Simulation summary

1. AgTaF6 (P42/mcm), Sn substituting for Ta, 1 in 4: DFT (PBEsol) calculated maximum bandgap in the neighbourhood of the Fermi energy 2.975 eV, calculated energy gap between occupied and unoccupied states 0.000 eV
2. chalcopyrite AgAlS2 (I-42d), In substituting for Ag, 1 in 8: HSE06 hybrid DFT (remark: doubtful) calculated maximum bandgap in the neighbourhood of the Fermi energy 1.126 eV; vs lab value: undoped AgAlS2 (I-42d): band gap 3.13 eV (single crystal, room-temperature gap)
3. VB$_{2}$F$_{8}$ (C2/m): HSE12s (remark: doubtful) calculated maximum bandgap in the neighbourhood of the Fermi energy 6.370 eV
4. CsRbAuP (P21/m), neutral H interstitial, 32-atom cell: r2SCAN meta-GGA calculated maximum bandgap in the neighbourhood of the Fermi energy 0.877 eV, calculated energy gap between occupied and unoccupied states 0.000 eV
5. wollastonite-type CaGeO$_{3}$, point defect $\mathrm{Bi_{Ge}}$ (site 2 of 3), 1 in every 6 substituted: DFT (PBEsol) calculated maximum bandgap in the neighbourhood of the Fermi energy 2.537 eV, calculated energy gap between occupied and unoccupied states 0.236 eV
6. Cs$_{2}$PbO$_{2}$ (P$\bar{1}$), point defect $\mathrm{K_{Cs}}$ (site 3 of 4), 1 in every 16 substituted: PBE0 calculated maximum bandgap in the neighbourhood of the Fermi energy 3.395 eV, calculated energy gap between occupied and unoccupied states 3.395 eV
7. K$_{4}$H$_{3}$F (Pm$\bar{3}$m), point defect $\mathrm{Cl_{F}}$, 1 in every 4 substituted: HSE06 hybrid DFT calculated maximum bandgap in the neighbourhood of the Fermi energy 4.537 eV, calculated energy gap between occupied and unoccupied states 4.537 eV
8. TiPtS$_{3}$Se (Cm), neutral point defect $\mathrm{Vac_{Ti}}$, 36 atoms/cell: HSE06+D3(BJ) calculated maximum bandgap in the neighbourhood of the Fermi energy 0.599 eV, calculated energy gap between occupied and unoccupied states 0.474 eV
9. Ba$_{2}$ZnO$_{3}$ (C2/c), point defect $\mathrm{As_{O}}$ (site 1 of 4), 1 in every 12 substituted: DSH (remark: doubtful: the run may have ended in a false, metastable or unconverged electronic or spin state) calculated maximum bandgap in the neighbourhood of the Fermi energy 1.826 eV, net spin magnetic moment per cell 0.000 μ_B, maximum local spin moment 0.001 μ_B
10. β-NiB$_{4}$O$_{7}$: PBE0-1/3 (remark: doubtful) calculated maximum bandgap in the neighbourhood of the Fermi energy 7.124 eV
11. ordered In$_{0.5}$Ga$_{0.5}$S$_{0.25}$Se$_{0.75}$ (P1), point defect $\mathrm{As_{S}}$ (site 2 of 2), 1 in every 4 substituted: HSE06+D3(BJ) calculated maximum bandgap in the neighbourhood of the Fermi energy 0.895 eV, calculated energy gap between occupied and unoccupied states 0.000 eV
12. ordered Sc$_{0.5}$In$_{0.375}$Al$_{0.125}$N (Pmm2): SCAN0 calculated maximum bandgap in the neighbourhood of the Fermi energy 2.470 eV, calculated energy gap between occupied and unoccupied states 2.470 eV
13. Y$_{3}$Sc$_{2}$In$_{2}$N$_{7}$ (R3m): BLYP calculated maximum bandgap in the neighbourhood of the Fermi energy 0.980 eV, calculated energy gap between occupied and unoccupied states 0.980 eV
14. Mg$_{3}$Al$_{2}$Se$_{6}$ (R3), point defect $\mathrm{Zn_{Mg}}$, 1 in every 9 substituted: DD-r2SCANH calculated maximum bandgap in the neighbourhood of the Fermi energy 3.800 eV, calculated energy gap between occupied and unoccupied states 3.800 eV
15. wurtzite-stannite MgCu$_{2}$SiS$_{4}$, point defect $\mathrm{Mo_{Si}}$, 1 in every 4 substituted: HSE06 hybrid DFT calculated maximum bandgap in the neighbourhood of the Fermi energy 1.869 eV, calculated energy gap between occupied and unoccupied states 1.869 eV, net spin magnetic moment per cell 2 μ_B; vs lab value: undoped MgCu2SiS4 (orthorhombic, Pmn21): band gap 3.2 eV
16. trirutile ZnTa$_{2}$O$_{6}$, point defect $\mathrm{Pb_{Ta}}$, 1 in every 8 substituted: r2SCAN+rVV10 calculated maximum bandgap in the neighbourhood of the Fermi energy 2.713 eV, calculated energy gap between occupied and unoccupied states 0.000 eV; vs lab value: undoped ZnTa2O6 (Pbcn): band gap 4.36 eV
17. TlCuPSe3 (P21/c), In substituting for Tl, 1 in 8: DFT (PBEsol) calculated maximum bandgap in the neighbourhood of the Fermi energy 1.386 eV, calculated energy gap between occupied and unoccupied states 1.386 eV
18. stannite-type Cu$_{2}$ZnSiTe$_{4}$, point defect $\mathrm{Ni_{Si}}$, 1 in every 4 substituted: HSE06 hybrid DFT calculated maximum bandgap in the neighbourhood of the Fermi energy 0.382 eV, calculated energy gap between occupied and unoccupied states 0.000 eV; vs lab value: undoped Cu2ZnSiTe4 (tetragonal, I-42m): band gap 1.47 eV
19. Rb$_{2}$CdNiF$_{6}$ (Fm$\bar{3}$m): HSE06 hybrid DFT (remark: not the ground state) calculated maximum bandgap in the neighbourhood of the Fermi energy 5.395 eV, calculated energy gap between occupied and unoccupied states 5.395 eV, maximum local spin moment 1.796 μ_B
20. YVO$_{4}$ (I4$_{1}$/amd): vdW-DF-cx calculated maximum bandgap in the neighbourhood of the Fermi energy 2.950 eV, calculated energy gap between occupied and unoccupied states 2.950 eV; vs lab value: band gap 3.5 eV (host of activated phosphor)
21. monoclinic BaCO$_{3}$: HSE06 hybrid DFT calculated maximum bandgap in the neighbourhood of the Fermi energy 6.258 eV, calculated energy gap between occupied and unoccupied states 6.258 eV
22. Mg$_{2}$PN$_{3}$ (Cmc2$_{1}$): DD-r2SCANH calculated maximum bandgap in the neighbourhood of the Fermi energy 6.169 eV, calculated energy gap between occupied and unoccupied states 6.169 eV; vs lab value: band gap 5.3 eV (powder, N K-edge X-ray emission and absorption spectroscopy)
23. Sr$_{2}$GeTe$_{4}$ (Ama2): TPSSh calculated maximum bandgap in the neighbourhood of the Fermi energy 1.272 eV, calculated energy gap between occupied and unoccupied states 1.272 eV
24. UO$_{2}$F$_{2}$ (R$\bar{3}$m), point defect $\mathrm{S_{O}}$, 1 in every 14 substituted: HSE06+D3(BJ) calculated maximum bandgap in the neighbourhood of the Fermi energy 3.642 eV, calculated energy gap between occupied and unoccupied states 3.642 eV